DFT results

* Al3N2P (space group P3m1): PET-MAD-S 1.6 (machine-learned potential) minimum optical phonon frequency ω_min at the Γ point (imaginary modes negative) 132.6 cm^-1
* GaAlN2 (space group P4/mmm), uniaxial strain ∥ [001]: -3%: r2SCAN meta-GGA V/N 8.7 Å3/atom
* zinc-blende ZnS, P = 3 GPa: PBE0@PBE calculated band gap Eg 4.33 eV [lab value: ZnS (β, F-43m) at ambient pressure: band gap 3.6 eV (0 K)]
* Al (space group Fm-3m), +1.5% biaxial strain in the (001) plane, other dimensions held: r2SCAN meta-GGA D(E) averaged from about 0.2 eV below to about 0.2 eV above EF 0.360 states/eV per atom, Fermi velocity averaged over the Fermi surface 15.42 10⁵ m/s, direction-averaged Drude plasma frequency 12.38 eV, intraband plasma energy for polarisation parallel to the basal plane 12.47 eV, unscreened plasma frequency along c 12.20 eV, directionally averaged resistivity–mean free path product 5.314 10⁻¹⁶ Ω m² [lab value: unstrained Al (Fm-3m): plasma energy 15.1 eV (Drude plasma energy), plasma energy 14.8 eV, product of resistivity and mean free path 7.6 10⁻¹⁶ Ω m² (single crystal, by Fuchs' model, residual resistivity against thickness); unstrained Al (fcc, Fm-3m): plasma energy 14.75 eV (optical)]
* HfNbC2 (space group P4/mmm), 1 + 1 superlattice: PET-OMAD-S (machine-learned potential) E_f -0.85 eV per atom
* VMo2B6 (space group R-3m): GGA-PBE V/N 8.5 Å3/atom
* B2 LuCd: GGA-PBEsol calculated band gap Eg 0.00 eV
* ScGaAl2N4 (space group R3m): GGA-PBEsol G_VRH 161.1 GPa, aggregate Young's modulus Y (VRH) 394.7 GPa, elastic constant C11 498.7 GPa, elastic constant C12 129.8 GPa, elastic constant C13 87.69 GPa
* zinc-blende AlP: GGA-PBEsol a-axis lattice constant 5.467 angstrom, mass density 2.355 g/cm3, mean nearest-neighbour (NN) spacing 2.367 angstrom, shortest Al nearest-neighbour distance 2.367 angstrom, maximum first-shell bond length around aluminum 2.367 angstrom [lab value: a = 5.451 Å (sphalerite, 298 K), density 2.4 g/cm³ (cubic, 300 K)]
* TiSi3C4 (space group P-4m2), -1% biaxial strain parallel to (001): GGA-PBEsol polycrystalline P-wave velocity 9.815 km/s, shear sound speed (polycrystalline) 5.055 km/s, θD^el 761.7 K
* rock-salt NbC (space group Fm-3m): GGA-PBEsol bulk modulus K 322 GPa [lab value: bulk modulus 296 GPa]
* rutile SnO2: GGA-PBEsol V/N 12.2 Å3/atom [lab value: volume 11.92 Å³/atom (diffraction)]